compound & symmetry & method & volume per atom [Å^3/atom] & experiment \\
\hline
HgZnBa$_{4}$O$_{6}$ & #9 & MACE-MPA-0 (machine-learned potential) & 19.6 & - \\
Pb5STe4 & Immm & PBEsol & 31.9 & - \\
ZnPdTi$_{4}$ & #123 & PET-OMat-S (machine-learned potential) & 16.3 & - \\
RuBaO$_{3}$ & #186 & SG4 & 14.2 & RuBaO3 (R-3m): volume 13.78 Å³/atom (diffraction) \\
Pd$_{7}$Sc$_{3}$ & #12 & r²SCAN & 16.1 & - \\
SnPd$_{6}$La$_{2}$ & #164 & rev-vdW-DF2 & 20.4 & - \\
MgY2 & P4/mmm & r²SCAN & 29.8 & - \\
Al$_{2}$Ga$_{2}$PSb$_{2}$As & #25 & PET-OMat-S (machine-learned potential) & 26.0 & - \\
ZnCd$_{4}$SeTe$_{4}$ & #119 & HSE06 & 32.7 & - \\
PtCu3 & Pm-3m & EAM (force field) & 11.8 & - \\
NiSi & Pmmn & r²SCAN+rVV10 & 11.2 & NiSi (Pnma): volume 12.10 Å³/atom (diffraction) \\
Au$_{4}$Pd$_{2}$Ca & #139 & PBEsol & 18.0 & - \\
CdZn$_{2}$MgSSeTe$_{2}$ & #1 & r²SCAN & 27.1 & - \\
Zn$_{3}$Mg$_{3}$Ni$_{4}$Sr$_{2}$ & #65 & r²SCAN-L & 18.2 & - \\
Ti$_{6}$CN$_{3}$ & #11 & PBEsol & 10.9 & - \\
In2CuGa & P4/mmm & r²SCAN & 19.6 & - \\